InGa₃N₄ [P4̄m2, no. 115], under biaxial strain of -1.2% in the (001) plane; DFT-PBEsol; a-axis length 3.216 Å; c 9.415 Å; density ρ 6.479 g cm⁻³; mean nearest-neighbour (NN) spacing 1.972 Å; shortest N–neighbor distance in the first coordination shell 1.946 Å; largest N–ligand distance in the first coordination shell 2.125 Å
MgCd₂ZnSe₄ [I4̄, no. 82]; GLLB-SC; mh* (harmonic average over directions) 0.354 mₑ
CdFeO₂ [P4/mmm, no. 123]; DFT-PBEsol; formation energy per atom -0.94 eV atom⁻¹
SnO₂ [P6₂22, no. 180], at a pressure of 6 GPa; DFT-PBE; volume 19.5 Å^3/atom [expt.: SnO2 (P42/mnm) at ambient pressure: volume = 11.91 Å³/atom (diffraction)]
HgZnSTe [R3m, no. 160]; Stillinger-Weber (force field); elastic tensor component C44 21.65 GPa; Voigt-Reuss-Hill Poisson ratio ν_VRH 0.336; aggregate compressional wave velocity VP 3.813 km s⁻¹; polycrystalline shear wave velocity 1.894 km s⁻¹; θD from the mean sound velocity 211.9 K
L10 FePd, at a pressure of 1.5 GPa; DFT-PBEsol; average DOS within approximately ±0.2 eV of the Fermi level 0.624 states/eV per atom; mean magnitude of the group velocity on the Fermi surface 4.985 10⁵ m/s; spin polarisation in the vicinity of the Fermi level -56.58 %; max. atomic spin moment ms 2.899 μ_B; relative enthalpy ΔH (vs. CsCl-type) -145.7 meV atom⁻¹ [expt.: FePd (P4/mmm) at ambient pressure: ordered moment = 3.01 μB (for Fe, extrapolated from room temperature to 0 K, by neutron diffraction)]
Sn₂Se₃Te, 2D form, same cell size and shape as Pt₂Se₃Te; DFT (LDA) (remark: doubtful); E_vac − EF 5.32 eV
Al₂TeSe [R3m, no. 160]; r2SCAN+rVV10 (remark: doubtful: it includes the strain energy of another functional's geometry); formation energy per atom -0.59 eV atom⁻¹
PtPdSe₂S₂ [P2₁, no. 4], uniaxial strain ε = +1.5% along [100]; hybrid DFT (HSE06); theoretical minimum direct band gap 1.578 eV
VZrC₂ [P4/nmm, no. 129]; DFT-PBEsol; formation energy per atom -0.55 eV atom⁻¹
rock-salt PbSe, uniaxial strain ε = +1.6% along [110]; DFT (LDA); lowest optical phonon frequency at Γ (imaginary shown as negative) 27.71 cm⁻¹
Sn3SiGe4 [P3m1]; PET-MAD-S 1.6 (machine-learned potential); formation energy per atom 0.07 eV atom⁻¹